Computed values

At the DFT-r2SCAN level, CaO2 (space group C2/c) shows a volume of 12.3 Å³/atom.

According to DFT-r2SCAN, the scandium nickel arsenide Sc₂NiAs (space group Pnma, no. 62) has a volume of 18.1 Å³/atom.

At the DFT-r2SCAN level, Sr₂YPO₆ (space group Fm-3m, no. 225) shows a volume of 12.1 Å³/atom.

According to DFT-PBE, V₄B₃C₂ (space group Cmcm, no. 63) has a volume of 8.7 Å³/atom.

At the HSEsol level, the cesium thallium cadmium bromide CsTlCd₂Br₆ (space group Fm-3m, no. 225) shows a volume of 32.1 Å³/atom.

At the DFT-r2SCAN level, SrCaF4 (space group Pmc21) shows a volume of 13.5 Å³/atom.

As measured, Rb2AgTaS4 (Fddd) has a volume of 29.64 Å³/atom (diffraction). According to r2SCAN+rVV10, the rubidium silver tantalum sulfide Rb₂AgTaS₄ (space group Fddd, no. 70) has a volume of 29.0 Å³/atom.

According to r2SCAN+rVV10, Ag2HgSnS4 (space group Pc) has a volume of 24.3 Å³/atom.

As measured, PtSe2 (P-3m1) has a volume of 20.18 Å³/atom (diffraction). At the r2SCAN+rVV10 level, 1T-PtSe₂ (space group P-3m1, no. 164) shows a volume of 21.2 Å³/atom.

According to DFT-r2SCAN, Cs₂Na(BF₄)F₂ (space group Amm2, no. 38) has a volume of 17.3 Å³/atom.

At the r2SCAN+U+rVV10 level, NiMn2VO6 (space group P1) shows a volume of 9.9 Å³/atom.

At the DFT-r2SCAN level, the V-Fe-Al compound V₅Fe₈Al₃ (space group Pm-3m, no. 221) shows a volume of 11.7 Å³/atom.

At the r2SCAN+rVV10 level, the calcium nickel silicide CaNi₂Si₂ (space group I4/mmm, no. 139) shows a volume of 15.0 Å³/atom.

At the DFT-r2SCAN level, the potassium bismuth titanium oxide KBiTi₂O₆ (space group Pmm2, no. 25) shows a volume of 13.1 Å³/atom.

At the r2SCAN+rVV10 level, Ba₃Sn₂O₅(OH)₄ (space group P-1, no. 2) shows a volume of 12.0 Å³/atom.

According to DFT-r2SCAN, the lanthanum nickel boride LaNi₄B₄ (space group P4₂/n, no. 86) has a volume of 10.9 Å³/atom.

At the DFT-r2SCAN level, Mn6OsGe (space group Fm-3m) shows a volume of 13.9 Å³/atom.

At the HSEsol level, Zn3PI2Br (space group Pm) shows a volume of 27.9 Å³/atom.

According to DFT-r2SCAN, the Fe-Ru compound FeRu (space group Pm-3m, no. 221) has a volume of 13.0 Å³/atom.

Measurements on CuS2 (P21) find a volume of 15.46 Å³/atom (293 K, diffraction). According to r2SCAN+rVV10, the copper sulfide CuS₂ (space group P-42₁m, no. 113) has a volume of 18.1 Å³/atom.

According to r2SCAN+rVV10, the rubidium indium antimonide RbInSb₂ (space group P4₂/ncm, no. 138) has a volume of 39.3 Å³/atom.

At the DFT-PBE level, MgPtSn (space group F-43m) shows a volume of 21.4 Å³/atom.

According to r2SCAN+U, the cobalt bromide CoBr₂ (space group Pnnm, no. 58) has a volume of 24.6 Å³/atom.

When BaGe2S5 (Fd-3m) is measured, the volume is 25.84 Å³/atom (diffraction). At the DFT-r2SCAN level, BaGe₂S₅ (space group Cm, no. 8) shows a volume of 25.0 Å³/atom.